DFT results

C$_{4}$H$_{9}$As$_{7}$ (P2$_{1}$/m) by r²SCAN+D4 -> volume 15.5 Å³ per atom
CrAs$_{2}$ (chromium diarsenide) (Pnnm), ↑↑ spin arrangement by vdW-DF-cx -> volume 17.0 Å³ per atom
PbSnSeTe (P2/m) by vdW-DF2 -> volume 36.0 Å³ per atom
hcp palladium by GFN1-xTB (tight binding) -> volume 15.9 Å³ per atom [experiment: Pd (Fm-3m): volume 14.75 Å³/atom (diffraction)]